Sc2AlN3 (Immm)
functional: PET-OMAD-S (machine-learned potential)
remark: without LO-TO splitting
top optical phonon: 630 cm-1

BaLaAu2Sn2 (P-3m1)
functional: SevenNet-0 (machine-learned potential)
energy of formation: -0.84 eV/atom

cristobalite-type aluminum orthophosphate (#82), -1% (001) biaxial strain
functional: MS-PBEl
volume: 16.0 Å³/atom
experiment: unstrained AlPO4 (P3121): volume = 12.86 Å³/atom (diffraction)

CaLi2S2 (P-3m1)
functional: HSE06+BSE
binding energy of the lowest direct exciton: 0.535 eV
energy of the lowest bright exciton: 4.644 eV
refractive index at 589 nm with excitons: 2.328

ordered Ga₀.₅Al₀.₅N (#160), -1% (10-10) biaxial strain
functional: DFT-r2SCAN
lowest optical phonon at the zone centre (negative if imaginary): 116.0 cm⁻¹
mean electronic relative permittivity: 4.766
long-wavelength refractive index (mean over directions): 2.183
experiment: Ga0.5Al0.5N (alloy, P63mc): electronic permittivity = 4.4 (film, in the basal plane, infrared ellipsometry)

ZrNbN2 (P4/mmm), +2.25% shear strain between [110] and [001]
functional: DFT-HSE06
remark: without LO-TO splitting
top optical phonon: 537 cm-1

V₄AuAlC₂ (#187)
functional: HISS
density of states within about 0.2 eV of the Fermi level: 0.379 states/eV per atom

ordered Bi₂Te₁.₅S₁.₅ (#31), shear strain of +2.25% between the [010] and [100] directions
functional: rVV10
remark: without LO-TO splitting
top optical phonon: 250 cm-1

ZrTi₅O₃ (#157)
functional: DFT-PBEsol
lowest optical phonon at the zone centre (negative if imaginary): 143.3 cm⁻¹

GaAlPBi (#156)
functional: PET-OMat-S (machine-learned potential)
lowest optical phonon at the zone centre (negative if imaginary): 49.28 cm⁻¹

PtNi₂Al (#119)
functional: DFT-HSE06
calculated band gap: 0.00 eV

NaLaRuH₆ (#216)
functional: EV93
mean electronic relative permittivity: 4.963
long-wavelength refractive index (mean over directions): 2.228
birefringence (extraordinary less ordinary index): 0.000